crystal & space group & system & lab value & method & volume per atom [Å³ per atom] \\
\hline
SnMgPbS$_{3}$ & P3m1 & - & - & r2SCAN & 23.0 \\
Lu3ScSb4 & Pm-3m & - & - & PBEsol & 26.4 \\
TaAu5 & Cmmm & - & - & r2SCAN & 17.6 \\
CrH3 & Pm-3m & - & - & MACE-MPA-0 (machine-learned potential) & 5.0 \\
SnPb$_{4}$Se$_{2}$Te$_{3}$ & R$\bar{3}$m & - & - & PBEsol & 30.9 \\
Ta$_{2}$BSe$_{2}$ & R$\bar{3}$m & - & - & r2SCAN+D3(BJ) & 17.7 \\
tetragonal WSrO$_{4}$ & - & +3% uniaxial strain along [110] & - & optB88-vdW & 15.1 \\
CrVO4-type GaPO$_{4}$ & - & - & GaPO4 (P3121): volume 12.60 Å³/atom (173 K, diffraction) & MS1 & 10.5 \\
PbLu$_{3}$C & Pm$\bar{3}$m & - & - & LAK & 22.6 \\
Ta6CrMo5 & Immm & - & - & MACE-MPA-0 (machine-learned potential) & 16.6 \\
ZrBaO$_{3}$ & I4/mcm & - & ZrBaO3 (Pm-3m): volume 14.73 Å³/atom (diffraction) & AM05 & 14.7 \\
Ga$_{4}$InN$_{2}$As$_{3}$ & R3m & +2.4% uniaxial strain along [11-20] & - & r2SCAN & 19.1 \\
Ga8Te5Se3 & Pm & Pm order with 53% unlike pairs & - & HSE06+D3 & 28.6 \\
Ti$_{2}$Mg$_{2}$SrO$_{7}$ & P1 & - & - & HSE06 & 11.1 \\
Be2Cd3Se3Te2 & R3m & - & - & r2SCAN & 26.3 \\
WAs & Pnma & - & - & PBEsol & 16.0 \\
spinel In$_{2}$MgSe$_{4}$ & - & - & - & MACE-MPA-0+D3(BJ) (machine-learned potential) & 25.6 \\
In$_{8}$CuAgNi$_{2}$ & P422 & - & - & vdW-DF2 & 23.9 \\
UPSe & P4/nmm & - & volume 21.30 Å³/atom (diffraction) & PBEsol & 19.7 \\
Al$_{4}$NiCo$_{2}$Ru & P4/mmm & +2.4% biaxial strain in the (100) plane & - & PBEsol & 12.3 \\
CsRb2PO4 & I-42m & - & - & optB88-vdW & 20.4 \\
Pt4GeTe5 & R-3m & -1.2% biaxial strain in the (11-20) plane & - & r2SCAN & 21.7 \\
V$_{2}$CO & P6$_{3}$/mmc & - & - & PBEsol & 9.0 \\
InAl2P2As & P3m1 & - & - & GFN1-xTB (tight binding) & 23.0 \\